CsRbClI in Cmm2 was studied in PET-OMAD-S (machine-learned potential), where its V/N equals 37.3 Å³ per atom.
In4N3BrCl2 in Cm, monoclinic was studied in PBEsol, where its V/N equals 21.3 Å³ per atom.
Within PET-MAD-S 1.6 (machine-learned potential), In6AlGaTe8 in Amm2, orthorhombic is found to have a V/N of 32.8 Å³ per atom.
Si2ZrTiO8 in Pmm2, orthorhombic was studied in vdW-DF-cx, where its V/N equals 15.7 Å³ per atom.
Si3Ge2Sn in P3m1, trigonal was studied in MACE-MPA-0 (machine-learned potential), where its V/N equals 23.6 Å³ per atom.
Within MACE-MPA-0 (machine-learned potential), Fe3NiAsP in Pmn2_1, orthorhombic is found to have a V/N of 11.8 Å³ per atom.
YGe2TaO8 in I-4m2, tetragonal was studied in PBE, where its V/N equals 12.2 Å³ per atom.
As measured, CuRh2S4 (Fd-3m) has a volume of 16.76 Å³/atom (diffraction). spinel CuRh2S4 in Fd-3m was studied in LDA, where its V/N equals 16.3 Å³ per atom.
In the lab, InTe (Fm-3m) shows a volume of 29.22 Å³/atom (diffraction). InTe in P6_3/mmc, hexagonal was studied in MACE-MPA-0 (machine-learned potential), where its V/N equals 31.6 Å³ per atom.
Zr2TiSnN4Cl4 in Fmm2, orthorhombic was studied in PET-MAD-S 1.6+D3(BJ) (machine-learned potential), where its V/N equals 19.2 Å³ per atom.
Within PBE, TiTaRu2 in Pmma, orthorhombic is found to have a V/N of 15.3 Å³ per atom.
MoSeS in C2/m, monoclinic was studied in PET-OMAD-S+D3(BJ) (machine-learned potential), where its V/N equals 17.6 Å³ per atom.
Ga2Al2AsP3 in Fmm2, orthorhombic was studied in r2SCAN, where its V/N equals 21.0 Å³ per atom.
GeSi3 in Fmm2 was studied in PET-OMAD-S (machine-learned potential), where its V/N equals 21.8 Å³ per atom.
Experimentally, K3ScV2O8 (P-3m1) has a volume of 15.36 Å³/atom (293 K, diffraction). K3ScV2O8 in P-3m1, trigonal was studied in CHGNet 0.3.0 (machine-learned potential), where its V/N equals 16.2 Å³ per atom.
Sn4S7Se in Pm was studied in PBE+D3(BJ), where its V/N equals 22.9 Å³ per atom.
Within PBE, Mg5CdO6 in C2/m, monoclinic is found to have a V/N of 10.3 Å³ per atom.
When CuCl (P63mc) is measured, the volume is 21.25 Å³/atom (diffraction). wurtzite CuCl was studied in PBE, where its V/N equals 19.9 Å³ per atom.
Within PET-OMat-S+D3(BJ) (machine-learned potential), Na2H6SnO6 in R-3 is found to have a V/N of 9.5 Å³ per atom.
Na4MoWO8 in F-43m, cubic was studied in PBEsol, where its V/N equals 13.5 Å³ per atom.
Sc2TaNbO8 in Immm, orthorhombic was studied in SevenNet-0 (machine-learned potential), where its V/N equals 12.3 Å³ per atom.
Measurements on Co (Fm-3m) find a volume of 11.13 Å³/atom (diffraction). Within PET-OMat-S (machine-learned potential), Co in Fm-3m, cubic is found to have a V/N of 10.9 Å³ per atom.
Within PET-OMat-S (machine-learned potential), Re3Co in P6_3/mmc, hexagonal is found to have a V/N of 13.8 Å³ per atom.
In the lab, Li2TiO3 (C2/c) shows a volume of 8.86 Å³/atom (diffraction). Li2TiO3 in Immm, orthorhombic was studied in rigid-ion Morse (force field), where its V/N equals 8.8 Å³ per atom.
Experimentally, CoP (Pnma) has a volume of 11.66 Å³/atom (diffraction). CoP in Pnma was studied in SevenNet-l3i5 (machine-learned potential), where its V/N equals 11.4 Å³ per atom.
KHS in P2_1/m, monoclinic was studied in PBEsol, where its V/N equals 22.1 Å³ per atom.
IrAgSi2 in Pmn2_1, orthorhombic was studied in PET-OMAD-S (machine-learned potential), where its V/N equals 15.1 Å³ per atom.
ordered Sn0.25Si0.25Ge0.5 in P3m1, trigonal was studied in PBEsol, where its V/N equals 24.8 Å³ per atom.
TaNbBi2 in Pc was studied in PBE, where its V/N equals 23.2 Å³ per atom.
Within PET-OMat-S (machine-learned potential), Mg2AgZn in Fm-3m, cubic is found to have a V/N of 18.2 Å³ per atom.
Within PBEsol, In4AlGaSb6 in Pm, monoclinic is found to have a V/N of 32.7 Å³ per atom.
As measured, ZnO (P63mc) has a volume of 11.90 Å³/atom (293 K, diffraction). rock salt ZnO in Fm-3m, cubic was studied in PET-MAD-S 1.6 (machine-learned potential), where its V/N equals 9.7 Å³ per atom.